{"formula": "W3Rh5", "sg": "Amm2, orthorhombic", "case": "external pressure of 4.5 GPa", "xc": "PBEsol", "mean density of states in a window of roughly ±0.2 eV centred on EF [states/eV per atom]": 0.773}
{"formula": "BaZn2P2", "sg": "Fmmm, orthorhombic", "xc": "OFR2", "mean density of states in a window of roughly ±0.4 eV centred on EF [states/eV per atom]": 0.332}
{"formula": "Ta3VC4", "sg": "Pm-3m, cubic", "xc": "RPA@r2SCAN", "formation enthalpy [eV per atom]": -0.65}
{"formula": "Au2Ag2Al", "sg": "I4/mmm, tetragonal", "xc": "PET-MAD-S 1.6 (machine-learned potential)", "Hill-averaged shear modulus GH [GPa]": 24.75, "Young's modulus (Voigt–Reuss–Hill average) [GPa]": 68.83, "second-order elastic constant C11 [GPa]": 122.2, "second-order elastic constant C12 [GPa]": 96.13, "second-order elastic constant C13 [GPa]": 97.74, "second-order elastic constant C33 [GPa]": 117.0}
{"formula": "SrBi2S6", "sg": "P-31m", "case": "-1% uniaxial strain along [1-100]", "xc": "optB86b-vdW", "theoretical electronic band gap [eV]": 0.00}
{"formula": "Pt4Pd3In", "sg": "I4/mmm, tetragonal", "case": "using the Pt4Pd3Al cell parameters", "xc": "r2SCAN", "average nearest-neighbor distance ⟨dNN⟩ [Å]": 2.734, "average of the 12 shortest interatomic distances from the In site [Å]": 2.771}
{"formula": "HfZr2Cu", "sg": "P4/mmm, tetragonal", "case": "under biaxial strain of +1.6% in the (001) plane", "xc": "r2SCAN+SOC", "atomic volume [Å^3/atom]": 20.2}
{"formula": "Zn3SeTe2", "sg": "P63mc", "xc": "PET-MAD-S 1.6 (machine-learned potential)", "K0 [GPa]": 51}
{"formula": "Sb2S2Se", "sg": "R-3m, rhombohedral", "xc": "rVV10", "Hill-averaged shear modulus GH [GPa]": 22.74, "Young's modulus (Voigt–Reuss–Hill average) [GPa]": 57.09, "second-order elastic constant C11 [GPa]": 88.77, "second-order elastic constant C12 [GPa]": 29.48, "second-order elastic constant C13 [GPa]": 23.00}
{"formula": "AlB2-type CrB2", "xc": "HSE06", "mean density of states in a window of roughly ±0.2 eV centred on EF [states/eV per atom]": 0.172, "spin polarization near the Fermi level [%]": 6.61, "maximum local spin moment [μB]": 2.477, "experiment": "ordered moment = 0.5 μB (hexagonal C32 (AlB2-type), single crystal, for Cr, neutron scattering)"}
{"formula": "FrCdCl3", "sg": "Pm-3m, cubic", "xc": "PBEsol", "electron effective mass [mₑ]": 0.23}
{"formula": "SiCN2", "sg": "Pmn21", "xc": "PBEsol", "atomic volume [Å^3/atom]": 8.9}
{"formula": "BiInSe3", "sg": "P21/m", "xc": "HSE06", "volumetric mass density [g/cm³]": 6.455, "average nearest-neighbor distance ⟨dNN⟩ [Å]": 2.753, "a-axis lattice constant [Å]": 6.856, "length of lattice vector b [Å]": 4.086, "c-axis lattice parameter [Å]": 10.44, "β (conventional cell) [deg]": 99.41}
{"formula": "CsRbSn2Br6", "sg": "R32, rhombohedral", "xc": "PET-OMAD-S (machine-learned potential)", "remark": "doubtful: the cell and its end members may not have kept one structure", "CsSnBr3–RbSnBr3 mixing energy (R-3c endmembers as reference) [meV atom⁻¹]": 1.068}
{"formula": "Rb2ZnH4", "sg": "I4/mmm", "xc": "GW (G0W0@HSE06)", "theoretical electronic band gap [eV]": 3.47}
{"formula": "ordered Ta1.5Nb0.5N", "sg": "P3m1, trigonal", "xc": "HSEsol+SOC", "theoretical electronic band gap [eV]": 0.00}
{"formula": "TiZr2Mo", "sg": "Fm-3m, cubic", "xc": "LDA", "K0 [GPa]": 138}
{"formula": "scheelite-type SrWO4", "case": "uniaxial [110] strain of -0.75%", "xc": "PBEsol", "strain energy Es [meV atom⁻¹]": 0.255, "uniaxial stress (tension positive) [GPa]": -0.754}
{"formula": "Mg4BeSe2Te3", "sg": "Imm2, orthorhombic", "xc": "HSE06", "theoretical electronic band gap [eV]": 2.80}
{"formula": "Sr2IrRhN2", "sg": "Pmmm, orthorhombic", "xc": "HISS", "theoretical electronic band gap [eV]": 0.00}
{"formula": "Sc4GaAl3N8", "sg": "R3m", "xc": "PBEsol", "lowest Γ-point phonon frequency excluding acoustic modes (imaginary reported as negative) [1/cm]": 82.42, "isotropic average of the lattice thermal conductivity tensor at 300 K [W m⁻¹ K⁻¹]": 9.667, "lattice thermal conductivity κ⊥ (normal to c) at 300 K [W m⁻¹ K⁻¹]": 10.47, "lattice contribution to the c-axis thermal conductivity at 300 K [W m⁻¹ K⁻¹]": 8.050, "Tr(κL)/3 at 300 K with zero isotopic mass variance [W m⁻¹ K⁻¹]": 9.679}
{"formula": "Pd3Au3Cu3InSn2", "sg": "P-1, triclinic", "xc": "PBEsol", "K0 [GPa]": 151}
{"formula": "InGaMgO4", "sg": "Imma, orthorhombic", "xc": "HSE03", "theoretical minimum direct energy gap [eV]": 3.654}
{"formula": "Cs2InBiCl6", "sg": "Fm-3m", "xc": "B1WC", "theoretical minimum direct energy gap [eV]": 1.629}
{"formula": "Ni3In", "sg": "P63/mmc", "case": "+3% biaxial strain in the (11-20) plane", "xc": "HISS", "remark": "doubtful: the cell isn't fully relaxed", "mean density of states in a window of roughly ±0.2 eV centred on EF [states/eV per atom]": 0.316, "spin polarization near the Fermi level [%]": -6.73, "maximum local spin moment [μB]": 0.962, "strain energy Es [meV atom⁻¹]": 44.95, "average in-plane stress (tensile positive) [GPa]": 5.977}
{"formula": "ordered GaAs0.25Sb0.75", "sg": "P-4m2, tetragonal", "case": "using the Al4AsSb3 cell parameters", "xc": "r2SCAN", "average nearest-neighbor distance ⟨dNN⟩ [Å]": 2.610, "average of the 4 shortest interatomic distances from the Ga site [Å]": 2.624}
{"formula": "La3Bi6SbAs2", "sg": "C2/m, monoclinic", "case": "under biaxial strain of -1% in the (010) plane", "xc": "r2SCAN", "a-axis lattice constant [Å]": 12.46, "length of lattice vector b [Å]": 6.663, "c-axis lattice parameter [Å]": 8.407, "volumetric mass density [g/cm³]": 9.325, "average nearest-neighbor distance ⟨dNN⟩ [Å]": 3.218, "shortest As nearest-neighbour distance [Å]": 3.146}
{"formula": "Sc2InGaO6", "sg": "P-3m1", "xc": "SG4", "atomic volume [Å^3/atom]": 12.2}
{"formula": "Ru2Cu2Co", "sg": "Immm, orthorhombic", "xc": "PET-OMat-S (machine-learned potential)", "remark": "without LO-TO splitting", "top zone-centre optical mode [1/cm]": 252}
{"formula": "ordered Hf0.75Ti0.25N", "sg": "P4/mmm, tetragonal", "xc": "PBEsol", "phonon-induced electrical resistivity parallel to the basal plane at 300 K [μΩ-cm]": 18.32, "phonon-limited resistivity along the c axis at 300 K [μΩ-cm]": 19.18, "electron-phonon coupling parameter": 0.901, "electronic mean free path at T = 300 K [nm]": 4.201}
{"formula": "ZrAl2Si2", "sg": "P-3m1, trigonal", "xc": "LAK", "formation enthalpy [eV per atom]": -0.19}
{"formula": "MgCdZn2S4", "sg": "R3m, rhombohedral", "case": "uniaxial [11-20] strain of -1.2%", "xc": "LDA", "strain energy Es [meV atom⁻¹]": 0.622, "uniaxial stress (tension positive) [GPa]": -0.803}